First-principles data

crystal	space group	case	measured	method	remark	result
monoclinic AuAg2	C2/m	-2.25% biaxial strain in the (001) plane, other dimensions held	-	EAM (force field)	without LO-TO splitting	ω_max(Γ) 188 1/cm
tetragonal TaNiIr2	I-4m2	-	-	PBEsol+SOC	-	electronic DOS in a window of about ±0.2 eV centered on the Fermi energy 1.144 states/eV per atom
tetragonal PbGe7	I-42m	-	-	r2SCAN+rVV10+SOC	-	formation energy from the elements 0.10 eV atom⁻¹
tetragonal LaIrGe	P4/nmm	-	-	vdW-DF3-opt1	-	electronic DOS in a window of about ±0.2 eV centered on the Fermi energy 0.747 states/eV per atom
Li2TiO3	Imm2	-	-	HSE06	-	calculated smallest direct gap 4.210 eV
monoclinic CoPt2Cu	C2/m	-	-	r2SCAN	-	volume 13.5 Å^3/atom
rhombohedral VGaF6	R-3	+2.25% biaxial strain in the (0001) plane	-	HSE06	-	calculated electronic band gap 3.70 eV
monoclinic La2Al2SeS3	Pm	-	-	r2SCAN	-	static ε_r 40.1
tetragonal Hf3Cu	P4/mmm	on the lattice of Hf3Pd	-	HSE06	-	electronic DOS in a window of about ±0.2 eV centered on the Fermi energy 0.677 states/eV per atom; mean Fermi velocity ⟨v_F⟩ 3.054 10⁵ m/s
hexagonal LiIrTe2	P63/mmc	-	-	r2SCAN	doubtful	mean clamped-ion dielectric constant 13.86; n_avg (long-wavelength limit, mean over directions) 3.722
monoclinic Nb2PtCu	C2/m	-	-	r2SCAN	-	calculated density 11.87 g/cm^3; nearest-neighbor distance averaged over all atoms 2.772 angstrom; average distance from Cu to its 12 nearest neighbors 2.802 angstrom
rhombohedral Al4BAs3Bi2	R3m	-	-	PBEsol	-	formation energy from the elements 0.11 eV atom⁻¹
Ba2TiPtO6	Fm-3m	-	-	LDA	-	formation energy from the elements -2.71 eV atom⁻¹
W5Mo4	I4/mmm	-1% biaxial strain in the (100) plane	-	HISS	-	volume 15.3 Å^3/atom
SrNi2In3	P6/mmm	-	-	PET-OMat-S (machine-learned potential)	-	incompressibility 66 GPa
AlCd	P-6m2	3 + 3 superlattice	-	PBEsol	-	calculated electronic band gap 0.00 eV
trigonal SrRuIrS6	P312	-	-	PBEsol+DMFT	-	maximum dynamically screened moment of a d shell in the paramagnetic state 0.084 Bohr magnetons; max. d-shell μ_inst 1.374 Bohr magnetons; QP mass enhancement 1.037
rhombohedral Be3Zn2S5	R3m	-	-	PBEsol	-	volume 16.2 Å^3/atom
tetragonal CaLa2Mg	P4/mmm	-	-	LDA	-	calculated electronic band gap 0.00 eV
orthorhombic Al5Sn	Cmmm	-	-	SG4	-	lowest ω_opt(Γ) (< 0 if imaginary) 49.10 1/cm
Zr2FeGe	P21/m	-	-	PBEsol	-	incompressibility 144 GPa
orthorhombic AuS2I	C2221	-	-	PET-OMat-S+D3(BJ) (machine-learned potential)	-	volume 28.1 Å^3/atom
MgZn3Te4	P3m1	-	-	B3PW91	-	volume 30.3 Å^3/atom
orthorhombic MgGe2S2Se	Immm	-	-	HSE06	-	formation energy from the elements -0.55 eV atom⁻¹
orthorhombic SnSSe	I212121	-	-	r2SCAN	without LO-TO splitting	ω_max(Γ) 337 1/cm
wurtzite GaAs	-	+2.25% shear strain between [0001] and [11-20]	GaAs (P63mc): highest zone-centre phonon = 267 cm⁻¹ (nanostructure, Raman scattering at room temperature)	HSE06	without LO-TO splitting	ω_max(Γ) 269 1/cm
orthorhombic SrLaNaSSe2	Cmcm	-	-	PET-OMAD-S (machine-learned potential)	-	formation energy from the elements -1.68 eV atom⁻¹
cubic WO2	Fm-3m	-	-	PET-MAD-S 1.6 (machine-learned potential)	without LO-TO splitting	ω_max(Γ) 520 1/cm
wurtzite MgTe	P63mc	+1.5% biaxial strain in the (0001) plane	unstrained MgTe (β, wurtzite, P63mc): band gap = 3.49 eV (direct)	LAK	-	calculated electronic band gap 3.07 eV
tetragonal LiAgSc2S4	I-4	-	-	r2SCAN	-	volume 23.5 Å^3/atom
cubic Zr4BN3	Pm-3m	-	-	PBEsol	without LO-TO splitting	ω_max(Γ) 586 1/cm
TiTaInC	P63mc	on the lattice of TiVInC	-	r2SCAN	-	electronic DOS in a window of about ±0.2 eV centered on the Fermi energy 0.305 states/eV per atom